Computed values

AgCuFe2O4 (P-6m2) / DFT-PBEsol (remark: doubtful: it relaxed to a cell whose proportions differ from the given one's by over 8%) / mean atomic volume: 10.3 Å³/atom
CoNi3Si8 (Cmmm), +1.5% biaxial strain in the (010) plane / vdW-DF / mean atomic volume: 14.2 Å³/atom
TaPd$_6$Zn (P4/mmm), at 9 GPa / HSE12s / mean atomic volume: 14.2 Å³/atom
CrGeAl$_2$ (I4/mmm), at 5 GPa / DFT-PBEsol / mean atomic volume: 13.7 Å³/atom
BaZn$_2$Si (R3m) / hybrid DFT (HSE06) / mean atomic volume: 24.6 Å³/atom
SbAl4PAs4 (Imm2), at 8 GPa / GFN1-xTB (tight binding) / mean atomic volume: 20.9 Å³/atom
antifluorite Mg$_2$Si / PET-OMat-S (machine-learned potential) / mean atomic volume: 21.5 Å³/atom [expt.: volume 21.22 Å³/atom (diffraction)]
Hf2C3 (Cmcm) / DFT-PBEsol / mean atomic volume: 11.0 Å³/atom
C$_4$O$_2$Se$_4$ (P2$_1$/c), at 3 GPa / DFT (LDA) / mean atomic volume: 15.2 Å³/atom
NiSe$_2$ (C2/m), +1.2% biaxial strain in the (001) plane / DFT (r2SCAN) / mean atomic volume: 18.1 Å³/atom [expt.: unstrained NiSe2 (Pa-3): volume 17.67 Å³/atom (diffraction)]
In$_5$AlP$_4$Sb$_2$ (Cm) / DFT-PBEsol / mean atomic volume: 27.4 Å³/atom
high-temperature hexagonal BaAl$_2$O$_4$, +1.2% biaxial strain in the (0001) plane / DFT (r2SCAN) / mean atomic volume: 15.2 Å³/atom [expt.: unstrained BaAl2O4 (P6322): volume 14.88 Å³/atom (diffraction)]
Cu$_2$Ge$_2$SSe$_3$ (Cmmm) / DFT (r2SCAN) / mean atomic volume: 18.4 Å³/atom
Ba$_2$PdTe (R$\bar{3}$m) / r²SCAN+rVV10 / mean atomic volume: 38.4 Å³/atom
Pt$_2$Ni$_3$Sn$_4$ (P3m1) / DFT-PBEsol / mean atomic volume: 17.2 Å³/atom
Fe$_8$Si (I4/mmm), no spin / DFT (r2SCAN) / mean atomic volume: 10.1 Å³/atom
ScCrB$_4$ (Cmmm) / PET-OMat-S (machine-learned potential) / mean atomic volume: 9.0 Å³/atom
Hg$_6$S$_4$SeTe (P3m1), -1% uniaxial strain along [11-20] / PET-OMat-S (machine-learned potential) / mean atomic volume: 29.1 Å³/atom
NbCoNi (Cmcm) / MACE-MPA-0 (machine-learned potential) / mean atomic volume: 13.2 Å³/atom
WMo$_2$S$_2$Se$_4$ (Cm), -3.6% biaxial strain in the (001) plane / HSE06+D3 / mean atomic volume: 18.5 Å³/atom
A15 Nb$_3$Pt, -2% biaxial strain in the (110) plane / PET-OMat-S (machine-learned potential) / mean atomic volume: 17.2 Å³/atom [expt.: unstrained Nb3Pt (Pm-3n): volume 17.16 Å³/atom (diffraction)]
Ti$_2$Co$_4$GaAl (P4/mmm), P4/mmm order with 67% unlike pairs / DFT (r2SCAN) / mean atomic volume: 12.3 Å³/atom
Hg3WN4 (I-42m) / DFT (r2SCAN) / mean atomic volume: 16.2 Å³/atom
In$_5$GaSb$_5$As (P3m1) / DFT-PBEsol / mean atomic volume: 32.6 Å³/atom